Calculated properties

antifluorite Na2Se in Fm-3m | DFT-PBE | conduction-band effective mass 0.23 m₀
ferroelectric lithium metaniobate in R3c | DFT-PBE (remark: doubtful) | conduction-band effective mass 1.24 m₀
GaN2Sc in R-3m, under an applied pressure of 16 GPa | TASK | conduction-band effective mass 0.48 m₀
ZrCoP in F-43m | DFT (LDA) | conduction-band effective mass 2.50 m₀
w-BN in P63mc | DFT-PBE | conduction-band effective mass 0.42 m₀
wurtzite CdS in P63mc, at 6 GPa | DFT-r2SCAN | conduction-band effective mass 0.16 m₀ [measured: CdS (hexagonal, P63mc) at ambient pressure: electron mass = 0.21 m_e]
delafossite AgInO2 in R-3m, +3.6% biaxial strain in the (0001) plane | PBE+D3 (remark: doubtful: the gap is so narrow that the bands may be inverted) | conduction-band effective mass 0.31 m₀
rock salt strontium monosulfide, under biaxial strain of +0.75% in the (001) plane | PBE+D3(BJ) (remark: doubtful) | conduction-band effective mass 0.42 m₀
BInN2 in I-42d | rev-vdW-DF2 | conduction-band effective mass 0.31 m₀
chalcopyrite lithium gallium ditelluride in I-42d, under an applied pressure of 2 GPa | DFT-PBEsol | conduction-band effective mass 0.44 m₀
B2PSb in P-4m2, under an applied pressure of 4 GPa | DFT-PBEsol | conduction-band effective mass 0.30 m₀
KTaO3 in Pm-3m, -3.6% biaxial strain in the (001) plane | SCAN | conduction-band effective mass 0.40 m₀ [measured: unstrained KTaO3 (perovskite, Pm-3m): electron mass = 0.69 m_e]
Zn4TeSe3 in P-43m | vdW-DF-cx | conduction-band effective mass 0.09 m₀
Al2AsInP2 in I-4m2 | DFT (LDA) (remark: doubtful) | conduction-band effective mass 0.33 m₀
rock salt strontium monoselenide, uniaxially strained by -1.6% along [110] | r2SCAN+D3(BJ) (remark: doubtful) | conduction-band effective mass 0.39 m₀
Mg3PbSe4 in P-43m | mBJ | conduction-band effective mass 0.65 m₀
half-Heusler GeNiTi, under an applied pressure of 12 GPa | DFT (LDA) | conduction-band effective mass 0.82 m₀
rutile MgF2 in P42/mnm, -1% uniaxial strain along [001] | PBEsol+D3 | conduction-band effective mass 0.52 m₀
GaN2Y in P-4m2 | DFT (LDA) | conduction-band effective mass 0.22 m₀
wurtzite ZnO in P63mc, at 4 GPa | DFT-PBE | conduction-band effective mass 0.14 m₀ [measured: ZnO (P63mc) at ambient pressure: electron mass = 0.3 m_e]
rubidium azide (RbN3) in P4/mmm, under an applied pressure of 4 GPa | DFT (LDA) | conduction-band effective mass 0.57 m₀
Cd2SSe in P-4m2 | DFT-PBEsol | conduction-band effective mass 0.08 m₀
zinc-blende InP in F-43m, at 1.5 GPa | GLLB-SC | conduction-band effective mass 0.09 m₀ [measured: InP (F-43m) at ambient pressure: electron mass = 0.079 m_e]
zinc blende ZnS in F-43m, under an applied pressure of 1.5 GPa | WC | conduction-band effective mass 0.17 m₀ [measured: ZnS (cubic, F-43m) at ambient pressure: electron mass = 0.34 m_e]